First-principles data

orthorhombic ZrNiC2 (Pnma, orthorhombic); GGA-PBE; net magnetic moment μ: 0.00 μB/atom
rhombohedral CoNi3Si4 (R3, rhombohedral); r2SCAN+rVV10; calculated energy gap: 0.00 eV
monoclinic ordered SnGe0.5Si1.5N4 (C2, monoclinic); PBEsol+D3 (remark: doubtful: it includes the strain energy of another functional's geometry); formation energy: -0.66 eV/atom
monoclinic Ti3SiS8 (C2/m, monoclinic); SevenNet-0 (machine-learned potential); formation energy: -0.96 eV/atom
PbSnO2 (P4mm); PBE+D3(BJ); unit-cell edge length a: 3.919 angstrom; c: 4.859 angstrom; D_calc: 7.966 g/cm^3; avg. NN distance rNN: 2.256 angstrom; min. Sn–1NN distance: 2.221 angstrom; longest Sn bond length in the first coordination shell: 2.221 angstrom
anti-Ruddlesden-Popper Ca4Sb2O (I4/mmm); GGA-PBEsol; unit-cell edge length a: 4.648 angstrom; c: 16.14 angstrom; D_calc: 3.998 g/cm^3; avg. NN distance rNN: 2.658 angstrom [experimental value: a = 4.677 Å]
monoclinic ordered Ga0.75Al0.25As (Pm, monoclinic), +2% biaxial strain in the (001) plane, other dimensions held; GGA-PBEsol (remark: doubtful); strain energy: 9.602 meV/atom
GaSb; LDA (remark: without LO-TO splitting); ω_max(Γ): 227 cm^-1 [experimental value: highest zone-centre phonon = 225.6 cm⁻¹ (zinc blende, Raman scattering)]
CsSrCl3 (P1); LDA; electron effective mass m*: 0.41 m_e
rhombohedral TlBiSe2 (R-3m, rhombohedral), -1% biaxial strain in the (0001) plane; SevenNet-l3i5 (machine-learned potential); strain energy: 0.960 meV/atom; average of the two in-plane principal stresses (tension taken as positive): -0.498 GPa
trigonal ScGa2N3 (P3m1, trigonal), on the lattice of ScIn2N3; PET-OMAD-S (machine-learned potential); lowest optical phonon frequency at Γ (imaginary shown as negative): 106.6 cm^-1
Al2Se3 (R3), +2.25% biaxial strain in the (0001) plane, other dimensions held; PBE0@PBE; calculated energy gap: 2.41 eV [experimental value: unstrained Al2Se3 (defect wurtzite, P63mc): band gap = 3.1 eV (300 K)]
L10 NiZn, -2.4% biaxial strain in the (001) plane, other dimensions held; GGA-PBE; lowest optical phonon frequency at Γ (imaginary shown as negative): 225.0 cm^-1
cubic ordered BaHf0.25Zr0.75O3 (Im-3m, cubic), +2% biaxial strain in the (001) plane; PET-OMAD-S (machine-learned potential); volume per atom: 15.0 A^3/atom
spinel Co3S4, +2% biaxial strain in the (001) plane; PET-MAD-S 1.6 (machine-learned potential); volume per atom: 14.4 A^3/atom [experimental value: unstrained Co3S4 (Fd-3m): volume = 14.91 Å³/atom (diffraction)]
trigonal InGaAlP3 (P3m1, trigonal), -2% biaxial strain in the (0001) plane; GGA-PBEsol; electron effective mass m*: 0.35 m_e
pyrite-type GeO2, at 3 GPa; rigid-ion Morse (force field) (remark: without LO-TO splitting); ω_max(Γ): 925 cm^-1 [experimental value: GeO2 (rutile, P42/mnm) at ambient pressure: highest zone-centre phonon = 870 cm⁻¹ (single crystal, nonpolarized backscattering Raman)]
low cristobalite (SiO2); GGA-PBE; calculated energy gap: 5.45 eV [experimental value: SiO2 (α-quartz, P3121): band gap = 8.9 eV]
rhombohedral Sc4In3N7 (R3m, rhombohedral); PET-OMAD-S (machine-learned potential); lowest optical phonon frequency at Γ (imaginary shown as negative): 65.91 cm^-1
chalcopyrite CuGaSe2; PET-OMat-S+D3(BJ) (machine-learned potential); volume per atom: 21.7 A^3/atom [experimental value: volume = 21.76 Å³/atom (293 K, diffraction)]
YRh2Si2 (I4/mmm), at 6 GPa; r²SCAN; lowest optical phonon frequency at Γ (imaginary shown as negative): 147.7 cm^-1
orthorhombic Mo2WN3 (Cmc21, orthorhombic); GGA-PBEsol; D_calc: 11.76 g/cm^3; avg. NN distance rNN: 2.153 angstrom; unit-cell edge length a: 2.831 angstrom; cell length b: 14.68 angstrom; c: 5.677 angstrom; mean bond length between the W site and its 6 nearest neighbours: 2.155 angstrom
rhombohedral YScIn2N4 (R-3m, rhombohedral), -4.5% uniaxial strain along [11-20]; SCAN; calculated minimum vertical band gap: 2.169 eV
Ca2TiSiO6 (Fm-3m); GGA-PBE; volume per atom: 10.5 A^3/atom [experimental value: volume = 10.17 Å³/atom (diffraction)]
orthorhombic ordered Ta0.5Nb0.5N (Amm2, orthorhombic), +1% uniaxial strain along [100], other dimensions held; r²SCAN; avg. NN distance rNN: 2.208 angstrom; min. N–1NN distance: 2.197 angstrom; longest N bond length in the first coordination shell: 2.242 angstrom
orthorhombic ordered Ge0.5Si0.5O2 (Cmmm, orthorhombic), -1% biaxial strain in the (001) plane; GGA-PBEsol; lowest optical phonon frequency at Γ (imaginary shown as negative): 178.5 cm^-1; mean high-frequency relative permittivity: 3.862; mean long-wavelength refractive index: 1.965
monoclinic Li2Cr4O7 (C2/c, monoclinic); r²SCAN; maximum spin magnetic moment on a single atom: 2.830 μ_B
monoclinic SnPbBr4 (P2/m, monoclinic), +1.8% shear strain between [010] and [001]; rev-vdW-DF2; avg. NN distance rNN: 3.019 angstrom; min. Pb–1NN distance: 3.048 angstrom; longest Pb bond length in the first coordination shell: 3.060 angstrom
tetragonal NaAs (P4/mmm, tetragonal); GGA-PBE; lowest optical phonon frequency at Γ (imaginary shown as negative): 134.7 cm^-1
hexagonal SbB2N3 (P63/mmc, hexagonal); LDA (remark: doubtful: it includes the strain energy of another functional's geometry); formation energy: 1.12 eV/atom
cubic Li3Bi (Fm-3m), -0.75% uniaxial strain along [111]; GGA-PBEsol; electron effective mass m*: 0.35 m_e
rhombohedral CoMnO2 (R-3m, rhombohedral); rigid-ion Morse (force field); volume per atom: 10.2 A^3/atom